Simulation summary

PdPtCu2 in P4/mmm by r2SCAN+SOC (remark: doubtful: the average over energy may be far from the value at the Fermi level itself, and can even change the other way) -> density of states within about 0.4 eV of the Fermi energy 1.033 states/eV per atom
RbAgC2 (rubidium silver carbide) in No. 123, point defect As_C, 1 out of 16 by DFT-LDA (remark: doubtful: it includes the strain energy of another functional's geometry) -> substitutional energy 1.7 eV
Mg-Pd-Au-Zn compound Mg3Pd2Au4Zn3 in No. 44 by DFT (PBEsol) -> heat of formation -0.5 eV atom⁻¹
PbMnBr4 (lead manganese bromide) in No. 10, 2D sheet, 2-layer slab by HSE06+D3 -> electron affinity (EA) 3.4 eV
Ti2C (titanium carbide) in No. 62 by DFT-LDA -> density of states within about 0.4 eV of the Fermi energy 0.728 states/eV per atom
Sr-La-Co compound SrLaCo in No. 63 by DFT (PBEsol) -> volume per atom 31 Å³ per atom
Ta-Nb-W-Mo compound TaNbWMo in No. 99, (110)-oriented surface, film thickness 9.0 Å by r2SCAN+SOC -> work function Φ 4.7 eV
Fe2Co3, (0001) film, about 10 Å thick ({111} on the underlying cubic axes), with Ru for the outermost Fe by HSE06 hybrid DFT -> density of states within about 0.2 eV of the Fermi energy 0.391 states/eV per atom, spin polarisation near the Fermi level 1.70 %, largest atomic spin magnetic moment 2.163 Bohr magnetons
IrSn in P-3m1, Ta substituting for Sn, 1 in 18 by DFT-LDA (remark: doubtful: it includes the strain energy of another functional's geometry) -> substitutional energy 0.0 eV
SrY2Te4 in P2/m, neutral Y vacancy (site 2 of 2), 28-atom cell by DFT (PBEsol) -> theoretical largest gap near EF 0.766 eV, theoretical HOMO-LUMO gap 0.000 eV
TaNb2SiC4 in No. 156 by HSE06 hybrid DFT -> density of states within about 0.4 eV of the Fermi energy 0.337 states/eV per atom
Nb4ZnSnC2 in P-6m2, (11-20) surface, 6.3 Å film by DFT (PBEsol) -> work function Φ 3.7 eV
UReB3 (uranium rhenium boride) in No. 194 by DFT-LDA -> density of states within about 0.4 eV of the Fermi energy 0.715 states/eV per atom
Ba-Hg compound BaHg2 in No. 74, point defect V_Ba×, Ba-rich limit, 24-atom supercell by DFT (PBEsol) -> formation energy E_f 2.4 eV
Sc-Ta-Ru-Fe compound ScTaRuFe in No. 216, point defect Nb_Ta, 1 out of 8 by r2SCAN meta-GGA -> substitutional energy 0.3 eV
CaIr2O6 (calcium iridium oxide) in No. 162, (11-20)-oriented surface, film thickness 7.9 Å by r2SCAN meta-GGA -> E_surf 1.3 J m-2
Ba2Pd4Zn3Ga in P-4m2, neutral Ga interstitial, 30-atom cell by DFT (PBEsol) -> density of states within about 0.4 eV of the Fermi energy 0.454 states/eV per atom
Y5Ir2, (001) film, about 7 Å thick, with Co for the outermost Ir by HSE06 hybrid DFT -> density of states within about 0.2 eV of the Fermi energy 0.764 states/eV per atom
Zr2TaWC4 (zirconium tantalum tungsten carbide) in No. 10, point defect V_C× (next to 1 Ta, 2 W and 3 Zr), calculated in a cell of 32 atoms by HISS -> density of states within about 0.4 eV of the Fermi energy 0.194 states/eV per atom
Sc-Pt-Sn compound Sc5Pt4Sn in No. 123, point defect Zr_Sc (site 3 of 3), 1 out of 20 by PET-OMAD-S (machine-learned potential) -> substitutional energy 0.5 eV
Tl2ZrS3 (thallium zirconium sulfide) in No. 11, point defect V_S× (3-fold site), calculated in a cell of 24 atoms by HSE06 hybrid DFT -> theoretical largest gap near EF 1.058 eV, theoretical HOMO-LUMO gap 0.133 eV
H2CuSe2O6 in No. 14, point defect Ag_Cu, 1 out of 4 by r2SCAN meta-GGA (remark: not the ground state; doubtful: the cells may be in different spin or electronic states, so their differences needn't come from the stated change) -> total spin magnetic moment of the cell 2 Bohr magnetons
Mg-Ga compound Mg5Ga2 in No. 15, (001)-oriented surface, film thickness 4.5 Å by HSE06 hybrid DFT (remark: doubtful) -> density of states within about 0.2 eV of the Fermi energy 0.337 states/eV per atom
NpCl4 (neptunium chloride) in No. 141, (110)-oriented surface, film thickness 11.6 Å by r2SCAN meta-GGA (remark: doubtful: the cell isn't fully relaxed) -> E_surf 0.3 J m-2
Pt-Au-Cu compound Pt3Au2Cu4 in No. 12, (100)-oriented surface, film thickness 8.0 Å by r2SCAN meta-GGA -> average nearest-neighbor distance 2.597 Å, film thickness (nucleus to nucleus) 6.622 Å, shortest interatomic distance 2.573 Å
Zr-Pd-Zn-Al compound Zr3Pd3Zn2Al in No. 8, point defect Ga_Zn, 1 out of 12 by r2SCAN+SOC (remark: doubtful: it includes the strain energy of another functional's geometry) -> substitutional energy -0.6 eV
Ti5In2Sb in I4/mmm, neutral Sb vacancy, 32-atom cell, from the pure elements by PET-OMat-S (machine-learned potential) -> formation energy E_f 4.3 eV
Ba5La3S8 in R-3m, Cl substituting for S (next to 4 Ba and 2 La), 1 in 16 by r2SCAN+D3(BJ)-ATM -> substitutional energy 0.7 eV
Hf-Ta-Nb compound HfTaNb6 in No. 38 by PET-OMat-S (machine-learned potential) -> G_VRH 21.12 GPa, Hill Young's modulus EH 60.60 GPa, VRH Poisson's ratio 0.434
Co-Al compound CoAl3 in No. 136, (100)-oriented surface, film thickness 12.4 Å by r2SCAN meta-GGA -> E_surf 2.1 J m-2
double perovskite Sr2CuWO6 by DFT (PBEsol) -> density of states within about 0.2 eV of the Fermi energy 0.176 states/eV per atom, spin polarisation near the Fermi level -15.64 %, largest atomic spin magnetic moment 0.558 Bohr magnetons; vs experiment: ordered moment 0.57 μB (for Cu, at 3 K, by neutron diffraction, on a powder)
NiPt7Al4 in Pm by PET-OMat-S (machine-learned potential) -> G_VRH 66.36 GPa, Hill Young's modulus EH 178.8 GPa, highest phonon frequency at q = 0 for the cell used in the calculation 333.1 cm⁻¹, ΔH_mix relative to Pt2Al (Pnma) and Ni2Al (Pnma) -9.653 meV per atom, VRH Poisson's ratio 0.347, longitudinal acoustic velocity (polycrystalline average) 4.407 km s⁻¹